gallium aluminum oxide GaAlO$_{3}$ (space group R3c), -0.5% equibiaxial strain in (0001)
functional: HSE06@PBE
calculated smallest direct gap: 6.149 eV
experimental value: GaAlO3 (alloy, R-3c): band gap 6.45 eV (film, XPS energy-loss onset)

GaBSiO (space group P3m1), at 10 GPa
functional: DFT (PBEsol)
volume: 12.1 Å³ per atom

HfPtS$_{2}$Te$_{2}$, 2D slab
functional: r2SCAN meta-GGA
remark: doubtful
ionization energy: 4.62 eV

indium aluminum nitride InAl$_{2}$N$_{3}$ (space group Cmc2$_{1}$)
functional: PET-OMat-S (machine-learned potential)
bulk modulus: 165 GPa

2H-WTe2 (space group P63/mmc)
functional: LDA+SOC
calculated smallest direct gap: 0.817 eV

ordered Ge$_{0.75}$Si$_{0.25}$ (space group P$\bar{4}$m2), -2% equibiaxial strain in (100)
functional: Tersoff (force field)
lowest optical phonon at the zone centre (negative if imaginary): 166.2 cm⁻¹

WMo$_{2}$ intermetallic (space group C2/m), -1% equibiaxial strain in (001)
functional: DFT (PBEsol)
density of states within about 0.2 eV of the Fermi level: 0.539 states/eV per atom
energy relative to the unstrained cell: 5.205 meV/atom
mean in-plane stress, positive in tension: -5.272 GPa

ZrSiO4 (space group Cmmm)
functional: DFT (PBEsol)
lowest optical phonon at the zone centre (negative if imaginary): 133.7 cm⁻¹

Cs2HgCl4 (space group P21), -1.6% biaxial strain in the (010) plane
functional: GLLB-SC
remark: doubtful
hole mass (harmonic mean over directions): 1.762 m_e

titanium niobium silicide TiNbSi$_{2}$ (space group Cmmm), +1.2% equibiaxial strain in (001)
functional: PBE+SOC
density of states within about 0.2 eV of the Fermi level: 0.515 states/eV per atom

PbSnSTe (space group R3m), -1.2% biaxial strain in the (0001) plane
functional: DFT (PBE)
energy relative to the unstrained cell: 1.847 meV/atom
mean in-plane stress, positive in tension: -0.831 GPa

ordered CoIrGe$_{0.5}$Si$_{1.5}$ (space group Pm)
functional: SevenNet-l3i5 (machine-learned potential)
lowest optical phonon at the zone centre (negative if imaginary): 79.24 cm⁻¹